We ran r2SCAN meta-GGA on titanium nickel oxide (Ti$_{3}$NiO) [Cmcm] and found that its density ρ is 5.75 g/cm^3, its energy relative to competing phases is 19 meV/atom, its cohesive energy of the solid is 5.67 eV per atom and its electronic density of states at the Fermi level N(E$_{F}$) is 0.72 per eV per atom.

We ran r2SCAN meta-GGA on delta-Ni$_{2}$Al$_{3}$ (01-12) (spin polarisation off) and found that its surface energy σ is 2.02 J m-2.

We ran r2SCAN meta-GGA on FeSi-type ruthenium monosilicide (321) [P2$_{1}$3] (remark: may be polar) and found that its surface energy σ is 2.54 J m-2.

When the Co-Al compound Co$_{5}$Al$_{6}$ [P-3m1] is calculated with the RPA on formation and cohesion (on r2SCAN's orbitals) (remark: from ferromagnetic hcp Co), the E$_{f}$ (RPA) is -0.44 eV per atom.

When the (132) surface of Zr3GaO [Cmcm] is calculated with r2SCAN meta-GGA, the vacuum work function is 3.59 eV.

We ran r2SCAN meta-GGA on Heusler Co2TiSn [Fm-3m] and found that its mean atomic volume is 13.9 Å^3/atom. In the lab, it shows a volume of 14.02 Å³/atom (diffraction).

We ran r2SCAN+rVV10 on Pr5Ru2O12 [C2/m] and found that its formation energy from the elements is -2.91 eV per atom.

When Fe10GaB3 [Fm-3m] is calculated with r2SCAN meta-GGA, the net magnetic moment μ is 1.68 μB/atom.

We ran HSEsol on cadmium manganese telluride (Cd$_{2}$MnTe$_{3}$) [I-4m2] and found that its net magnetic moment μ is 0.00 μB/atom.

We ran r2SCAN+rVV10 on rock-salt magnesium sulfide [Fm-3m] and found that its theoretical bandgap energy is 3.45 eV.

When the Ti-Ga-Al compound Ti$_{3}$GaAl$_{2}$ [P4/mmm] is calculated with r2SCAN meta-GGA, the formation energy from the elements is -0.47 eV per atom.

When magnesium chromium titanium sulfide (Mg$_{2}$Cr$_{3}$TiS$_{8}$) [R-3m] is calculated with r2SCAN+DMFT at 600 K, paramagnetic, the largest instantaneous local magnetic moment along one axis from DMFT is 3.27 μB and the largest long-lived local moment along one axis in paramagnetic DMFT is 3.07 μB.

When iron germanide (Fe$_{5}$Ge$_{2}$) [C2/m] is calculated with r2SCAN meta-GGA, the K$_{0}$ is 144 GPa.

When LiYO2 [P4/nmm] is calculated with r2SCAN meta-GGA, the net magnetic moment μ is 0.00 μB/atom.

When YSc(BO$_{3}$)$_{2}$ (10-14) [R-3] is calculated with r2SCAN meta-GGA, the surface energy σ is 0.93 J m-2.

We ran r2SCAN meta-GGA on TlO(OH) [Pmn2$_{1}$] and found that its density ρ is 8.72 g/cm^3, its energy relative to competing phases is 0 meV/atom and its cohesive energy of the solid is 3.41 eV per atom.